We ran r²SCAN on TiPdAl (P63/mmc, No. 194) and found that its volume per atom is 15.2 Å^3/atom.

We ran PBEsol on HfTiCN (Pmn21) and found that its mean density of states in a window of roughly ±0.2 eV centred on EF is 0.293 states/eV per atom, its isotropic shear modulus μ (Hill approximation) is 153.7 GPa, its Young's modulus (Voigt–Reuss–Hill average) is 380.8 GPa, its isotropic Poisson ratio (VRH) is 0.239, its longitudinal acoustic velocity (polycrystalline average) is 6.959 km/s and its polycrystalline transverse sound velocity is 4.076 km/s. In the lab, HfTiCN (alloy, Fm-3m) shows a Poisson's ratio of 0.21 (sound velocity).